First-principles data

| Crystal | Symmetry | Case | Theory | Cell volume per atom [Å3/atom] | experimental value |
|---|---|---|---|---|---|
| Ta3MoS8 | Cm | - | rev-vdW-DF2 | 18.9 | - |
| TiSbTe$_{4}$ | C2/m | - | r²SCAN+rVV10 | 30.5 | - |
| CrFeNi$_{2}$ | C2/m | - | DFT (r2SCAN) | 11.5 | - |
| Mn2Fe2GaGe | P3m1 | - | DFT (r2SCAN) | 12.9 | - |
| BaB$_{2}$C$_{4}$ | C2 | - | SCAN | 13.3 | - |
| FeCo$_{3}$ | P4/mmm | - | DFT (r2SCAN) | 11.2 | - |
| LiSc$_{2}$GaH$_{2}$ | P6$_{3}$/mmc | - | DFT (PBEsol) | 13.4 | - |
| Mn$_{2}$Ga$_{6}$P | P222$_{1}$ | - | DFT (r2SCAN) | 17.3 | - |
| Y5N4 | P-1 | - | DFT (r2SCAN) | 16.6 | - |
| Cu2Zr2O5 | P-1 | - | DFT (r2SCAN) | 11.6 | - |
| CoGa$_{2}$Se$_{3}$ | P-3m1 | - | r²SCAN+rVV10 | 23.3 | - |
| AuF$_{3}$ (auric fluoride) | P-1 | no spin | r²SCAN+rVV10 | 13.7 | - |
| Mg$_{3}$NiPd$_{12}$B$_{2}$ | R3m | - | DFT (PBEsol) | 14.0 | - |
| Ti$_{4}$Co$_{6}$Rh$_{2}$In$_{3}$Ge | R-3m | - | DFT (r2SCAN) | 14.1 | - |
| Zn2SiO4 | Fd-3m | - | DFT (r2SCAN) | 9.6 | Zn2SiO4 (R-3): volume = 12.52 Å³/atom (diffraction) |
| MnAlZrO5 | P21/c | - | hybrid DFT (HSE06) | 10.2 | - |